First-principles data

compound, space group, case, method, remark, mean atomic volume [Å³ per atom], measured
CaB2I8, P-3m1, -, PBE+D3(BJ), -, 41.5, -
Ta2VSi6, C222, -, SevenNet-l3i5 (machine-learned potential), -, 14.1, -
PtCoGeSi, Pm, -1.5% biaxial strain in the (100) plane, PET-OMAD-S (machine-learned potential), -, 13.5, -
HfNbN2, P4/mmm, -, DFT (PBE), -, 11.3, -
Cd5Hg3S7Se, R3m, -, PET-OMat-S (machine-learned potential), -, 26.9, -
B1 ZrN, -, +0.8% biaxial strain in the (001) plane, DFT (PBEsol), -, 11.9, unstrained ZrN (Fm-3m): volume 11.99 Å³/atom (diffraction)
ScAlN2, C2/m, -, SevenNet-l3i5 (machine-learned potential), -, 10.0, -
Ti3VO8, Cmmm, -1.2% biaxial strain in the (001) plane, DFT (PBEsol), -, 10.0, -
BiSbSe3, C2, -, DFT (PBEsol), -, 27.0, -
Al3Te2S, P-3m1, -, SevenNet-l3i5 (machine-learned potential), -, 21.8, -
orthorhombic ZnSiN2, Pna2_1, -, SevenNet-l3i5 (machine-learned potential), -, 10.6, -
CsRbGa2BrCl5, Imm2, -, DFT (PBEsol), -, 28.1, -
BaCaTi2O6, Fm-3m, -, PET-MAD-S 1.6 (machine-learned potential), -, 12.1, -
IrCo2, P-3m1, -, MACE-MPA-0 (machine-learned potential), not the ground state, 12.4, -
VW3CN3, Cm, -, DFT (PBE), -, 11.1, -
MgCdZn2S4, P3m1, P3m1 order with 10% unlike pairs, DFT (PBEsol), -, 21.4, -
Y2HfGeO7, Cm, -0.8% uniaxial strain along [010], SevenNet-0 (machine-learned potential), -, 15.5, -
TaW3Ag, Cm, -, EAM (force field), -, 16.9, -
MgPbCSe, R3m, -, DFT-LDA, -, 22.5, -
Tl3SbCl6, Fm-3m, -, PET-OMat-S (machine-learned potential), -, 36.3, -
MgZn2O3, P3m1, at 4 GPa, SevenNet-0 (machine-learned potential), -, 12.0, -
hcp Pd, P6_3/mmc, -, r2SCAN meta-GGA, -, 15.1, Pd (Fm-3m): volume 14.75 Å³/atom (diffraction)
19H-SiC, -, +2.25% biaxial strain in the (11-20) plane, Tersoff (force field), doubtful: the cell isn't fully relaxed, 10.2, unstrained SiC (P3m1): volume 10.34 Å³/atom (diffraction)
VNbO4, P-42_1m, -1.6% biaxial strain in the (110) plane, DFT (PBEsol), -, 10.5, -
Cs2Zn2Cl3Br3, P-6m2, +1.2% biaxial strain in the (10-10) plane, DFT (PBE), -, 32.5, -
V2TaTiC4, P2/c, +0.75% biaxial strain in the (100) plane, DFT (PBE), -, 10.0, -
altaite (PbTe), -, -0.75% uniaxial strain along [111], DFT (PBE), -, 35.3, unstrained PbTe (Fm-3m): volume 33.90 Å³/atom (diffraction)
Li2BiNbO6, R-3, -, DFT (PBE), -, 12.0, -
In5P4Sb, I-4m2, -, DFT (PBEsol), -, 27.1, -
beta-Co, -, -, r2SCAN meta-GGA, -, 10.8, volume 11.17 Å³/atom (diffraction)
HgTiNSb, P3m1, at 2 GPa, DFT (PBE), -, 23.0, -
Hf2ZrTiSi4, Pm, +1.5% biaxial strain in the (001) plane, DFT (PBEsol), -, 16.6, -